Calculated properties

Calculations on monoclinic TiZnNa2O4 [Pc] with r2SCAN yield a formation energy of -2.39 eV atom⁻¹.
Calculations on cubic PtMg [P2_13] with r2SCAN yield a formation energy of -0.75 eV atom⁻¹. In the lab, it shows a formation enthalpy of -157 kJ/mol, or -0.816 eV per atom (give or take 0.022, at 298 K, by solution calorimetry).
With r2SCAN, we obtain for orthorhombic Re5VB3 [C222] (no spin) a formation energy of -0.37 eV atom⁻¹.
With r²SCAN+U, we obtain for orthorhombic Co2RbF6 [Imma] a net magnetic moment μ of 0.11 μB/atom.
Calculations on orthorhombic VBaNaS4 [Ama2] with PBE yield an average volume per atom of 27.5 Å³/atom.
Calculations on hexagonal Be2Co3Nb3P [P-62m] with r2SCAN yield a formation energy of -0.40 eV atom⁻¹.
With r2SCAN, we obtain for NaBa2ReO6 [Fm-3m] a density of 6.75 g/cm³, an E_hull (compound itself excluded from the hull) of -100 meV atom⁻¹ and an E_coh of 5.50 eV atom⁻¹.
With r2SCAN, we obtain for tetragonal HgLi3 [I4/mmm] an average volume per atom of 17.4 Å³/atom. As measured, HgLi3 (Fm-3m) has a volume of 17.65 Å³/atom (diffraction).